First-principles data

| Formula | Symmetry | System | measured | Functional | Remark | Result |
|---|---|---|---|---|---|---|
| ordered MoSe0.5S1.5 | - | 2D sheet, +1.6% uniaxial strain along a shortest lattice vector | - | DFT (PBEsol) | - | directionally averaged hole effective mass (harmonic mean) 0.578 mₑ; strain-induced change in total energy 2.636 meV/atom; uniaxial stress (tension positive) 1.913 N/m |
| In2GaP3 | Imm2 | - | - | DFT-LDA | - | lattice parameter a 4.010 angstrom; lattice parameter b 12.05 angstrom; lattice constant c 5.701 angstrom; mass per unit volume 4.728 g/cm^3; average distance from each atom to its closest neighbor 2.401 angstrom |
| MgZnO2 | R3m | at 2 GPa | - | DFT (r2SCAN) | - | electron effective mass m* 0.29 mₑ |
| Al2Ba3Si2 | No. 71 | - | volume 29.86 Å³/atom (diffraction) | PET-OMAD-S (machine-learned potential) | - | cell volume per atom 30.2 Å^3/atom |
| hcp scandium | - | at 3 GPa | - | DFT (PBE) | - | electronic density of states near the Fermi level (within about 0.2 eV) 1.914 states/eV per atom; Fermi-surface average of v_F 2.443 10⁵ m/s |
| ordered Zr0.25Ti0.75Re2 | No. 156 | - | - | DFT (r2SCAN) | - | lattice parameter a 5.186 angstrom; lattice constant c 8.468 angstrom; mass per unit volume 14.52 g/cm^3; average distance from each atom to its closest neighbor 2.691 angstrom; shortest Ti–neighbor distance in the first coordination shell 2.968 angstrom; d_max from Ti to its first coordination shell 3.216 angstrom |
| Mg4O9Sb2 | No. 165 | - | - | hybrid DFT (HSE06) | - | computed minimum direct band gap 4.452 eV |
| Co2O7SnW | No. 8 | - | - | DFT (PBEsol) | - | total magnetic moment per atom 0.55 μ_B/atom |
| CuPt | No. 221 | - | - | rSCAN | doubtful: it includes the strain energy of another functional's geometry | E_form -0.12 eV atom⁻¹ |
| Sr2RhO4 | I4/mmm | at 5 GPa | Sr2RhO4 (K2MgF4 type, I4/mmm) at ambient pressure: a = 3.85, c = 12.9 Å | DFT (PBEsol) | - | lattice parameter a 3.831 angstrom; lattice constant c 12.40 angstrom; mass per unit volume 6.240 g/cm^3; average distance from each atom to its closest neighbor 2.077 angstrom; shortest Sr–neighbor distance in the first coordination shell 2.373 angstrom; d_max from Sr to its first coordination shell 2.718 angstrom |
| CdMnS2 | No. 8 | - | - | PBE+U | - | electron effective mass m* 0.21 mₑ |
| Ni2MnGa | I4/mmm | -1.5% uniaxial strain along [100] | - | MACE-MPA-0 (machine-learned potential) | - | cell volume per atom 12.1 Å^3/atom |
| C3Sn2Zn2 | No. 160 | - | - | DFT (PBEsol) | - | cell volume per atom 14.3 Å^3/atom |
| ordered Cd0.5Zn0.5S | No. 115 | - | - | DFT (PBEsol) | - | energy per atom referenced to the R3m structure -16.31 meV/atom |
| Al6NbTi2 | No. 21 | - | - | MACE-MPA-0 (machine-learned potential) | - | E_form -0.23 eV atom⁻¹ |
| AlGa2N3 | No. 156 | +3% biaxial strain in the (0001) plane | - | PET-MAD-S 1.6 (machine-learned potential) | - | minimum optical phonon frequency ω_min at the Γ point (imaginary modes negative) 129.6 cm-1 |